α-Cr, +2.25% shear strain between [001] and [110] / optPBE-vdW / density of states within about 0.2 eV of the Fermi level 0.733 states/eV per atom / mean Fermi velocity 5.152 10⁵ m/s / energy relative to the unstrained cell 1.668 meV/atom / shear stress 2.093 GPa
NiZnAs (#129) / PBEsol+DMFT / largest lasting moment of a d shell in the paramagnet 0.059 μB / largest instantaneous moment of a d shell 0.950 μB / mass enhancement of the quasiparticles 1.205
Hf2N2Se (Immm) / DFT (PBEsol) / Poisson's ratio (Hill average) 0.300 / longitudinal speed of sound in a polycrystal 4.955 km/s / transverse speed of sound in a polycrystal 2.649 km/s / elastic Debye temperature 342.0 K
B1 CdTe, -0.75% biaxial strain in the (111) plane / DFT (PBEsol) / density of states within about 0.2 eV of the Fermi level 0.461 states/eV per atom / mean Fermi velocity 6.012 10⁵ m/s / energy relative to the unstrained cell 0.719 meV/atom / mean in-plane stress, positive in tension -0.530 GPa
Sn2Te (#63) / hybrid DFT (HSE06) / density of states within about 0.2 eV of the Fermi level 0.063 states/eV per atom
V3NiO8 (Cm) / r2SCAN+rVV10 / volume 11.1 Å³/atom
Cs2CaClI3 (#71) / DFT (r2SCAN) / bulk modulus 14 GPa
Ga5N4P (#160) / SOGGA11 / density of states within about 0.2 eV of the Fermi level 0.060 states/eV per atom
PdCl2 (#205) / DFT (PBEsol) (remark: doubtful: the cell is unstable against strain in DFT) / elastic constant C11 66.06 GPa / elastic constant C12 97.21 GPa / elastic constant C44 15.43 GPa / shear modulus (Hill average) 8.24 GPa / Young's modulus (Hill average) 23.97 GPa / Poisson's ratio (Hill average) 0.454
RuCrSb2 (Pmc21), spins up-down-up-down / DFT (PBEsol) / density of states within about 0.4 eV of the Fermi level 0.746 states/eV per atom / largest spin moment on one atom 2.523 μB / energy relative to the parallel start 99.96 meV per Cr atom
FePt2Ni (#139) / EAM (force field) / lowest optical phonon at the zone centre (negative if imaginary) 90.93 cm⁻¹
Mn2GeCl6 (#12), spins 90° spiral / hybrid DFT (HSE06) / net moment 0.00 μB/atom
Ca2BiScS5 (#36), at 6 GPa / PET-OMat-S (machine-learned potential) / volume 21.5 Å³/atom
Cd7Se3Te4 (#160), +1.2% shear strain between [1-100] and [0001] / DFT (r2SCAN) / mean distance to the nearest neighbour 2.729 Å / shortest distance from Te to its first shell of neighbours 2.801 Å / longest distance from Te to its first shell of neighbours 2.839 Å
Ru2AgCu3 (#38), +1.5% uniaxial strain along [001] / DFT (r2SCAN) / density of states within about 0.2 eV of the Fermi level 1.050 states/eV per atom / energy relative to the unstrained cell 1.265 meV/atom / uniaxial stress, positive in tension 1.918 GPa
NaNbWO6 (#113) / hybrid DFT (HSE06) / calculated smallest direct gap 3.915 eV
CH8N4O4Se (#2) / rVV10 (remark: without LO-TO splitting) / top optical phonon 3418 cm-1
PdPt3GeSi3 (#160) / LAK / density of states within about 0.2 eV of the Fermi level 0.163 states/eV per atom
ordered Ta0.5Nb0.5Au3Zn2 (#123), at 10 GPa / DFT (PBEsol) / volume 15.1 Å³/atom
Ca2SrAl2As4 (#12) / hybrid DFT (HSE06) (remark: doubtful) / calculated band gap 0.58 eV
Mn3As (Cmcm) / DFT (PBEsol) (remark: not the ground state) / energy of formation -0.18 eV/atom
Rh4NiSi2 (#166) / hybrid DFT (HSE06) / energy of formation -0.75 eV/atom
Na2ScTiSe4 (#10) / PBEsol+U+SOC / largest spin moment on one atom 0.897 μB / largest orbital moment on one atom, in size 0.008 μB
C6H14N4O4S2 (#2) / SevenNet-l3i5+D3(BJ) (machine-learned potential) (remark: doubtful: it relaxed to a cell whose proportions differ from the given one's by over 8%) / volume 10.1 Å³/atom; vs experiment: volume 10.37 Å³/atom (100 K, diffraction)
Co2NbGe2 (#139) / hybrid DFT (HSE06) / calculated band gap 0.00 eV
L12 Pt3Ag (Pm-3m) / M11-L / mean Fermi velocity 4.313 10⁵ m/s
KP3O8 (#12) / hybrid DFT (HSE06) / volume 12.5 Å³/atom
NbP2 (#12), +3% biaxial strain in the (001) plane, other dimensions held / hybrid DFT (HSE06) / energy relative to the unstrained cell 33.75 meV/atom / mean in-plane stress, positive in tension 11.13 GPa
Ti3Mo2C2N3 (R3m), at 16 GPa / DFT (r2SCAN) / density of states within about 0.2 eV of the Fermi level 0.395 states/eV per atom
Pt4NiCu5 (#123), +2% biaxial strain in the (001) plane / DFT (PBEsol) (remark: doubtful) / extinction coefficient at 589 nm 3.612
Y2TaNbO8 (P2) / DFT (r2SCAN) / calculated smallest direct gap 4.267 eV
SiSn (F-43m), -0.75% biaxial strain in the (111) plane / PET-OMat-S (machine-learned potential) / volume 27.7 Å³/atom